Computed values

[MACE-MPA-0 (machine-learned potential)] trigonal CoFe (space group P-3m1), -1.5% biaxial strain in the (10-10) plane, other dimensions held: total energy per atom referenced to zero strain = 4.987 meV/atom, mean biaxial stress (tension positive) = -4.589 GPa
[PBEsol] rhombohedral YSc3Al3N7 (space group R3m), +2.4% biaxial strain in the (0001) plane: total energy per atom referenced to zero strain = 17.79 meV/atom, mean biaxial stress (tension positive) = 11.18 GPa
[GW (G₀W₀@PBE)] LaScO3 (space group P-3m1): computed smallest direct gap = 4.903 eV [observed: LaScO3 (Pnma): band gap = 6.0 eV (onset of optical conductivity)]
[PBE] cubic Cs2AgLaCl6 (space group Fm-3m): volume per atom = 34.1 Å3/atom
[r²SCAN] cubic ordered Sc0.75Al0.25N (space group P-43m), -1.5% uniaxial strain along [110]: hole eff. mass (directional harmonic avg.) = 2.135 mₑ, total energy per atom referenced to zero strain = 1.578 meV/atom, applied uniaxial stress (σ > 0 for tension) = -2.421 GPa
[r2SCAN+rVV10] GeSb2S4, 2D slab, -1.2% uniaxial strain in its plane, at right angles to a shortest lattice vector: computed band gap = 0.32 eV
[r²SCAN] orthorhombic Ni2Pt3PdSi3 (space group Amm2): density of states within about 0.2 eV of the Fermi energy = 0.212 states/eV per atom
[PBEsol] monoclinic Sc5GaN6 (space group C2/m): volume per atom = 10.9 Å3/atom
[PBE+D3(BJ)] VMoS2Se2 (space group P3m1), +0.75% biaxial strain in the (0001) plane: lattice strain perpendicular to the (0001) planes = -0.327 %
[PBEsol] TiSnS2Se2, 2D slab: electronic density of states at the Fermi level N(E_F) = 0.189 states/eV per atom
[r2SCAN+D3(BJ)] hexagonal ordered In0.5Ga0.5S (space group P63mc), +3% biaxial strain in the (0001) plane: m_e* = 0.17 mₑ
[PET-OMat-S (machine-learned potential)] hcp silver (space group P63/mmc) (remark: without LO-TO splitting): highest Γ-point phonon frequency = 158 cm⁻¹
[PBE] hexagonal KSrCO3F (space group P-6m2): ε_s = 12.1
[PBE] trigonal GeCd3Zn2O6 (space group P3m1): computed band gap = 0.00 eV
[SevenNet-l3i5 (machine-learned potential)] monoclinic Ba4SbNbS8 (space group C2/m), +1.2% uniaxial strain along [010]: volume per atom = 28.8 Å3/atom
[PBEsol] orthorhombic InGaAlAs3 (space group Imm2): mass density = 4.928 g cm⁻³, average nearest-neighbor distance = 2.491 angstrom, a-axis lattice constant = 4.103 angstrom, b = 4.110 angstrom, c-axis length = 17.43 angstrom, average nearest-neighbor distance at the 4-coordinate As site = 2.517 angstrom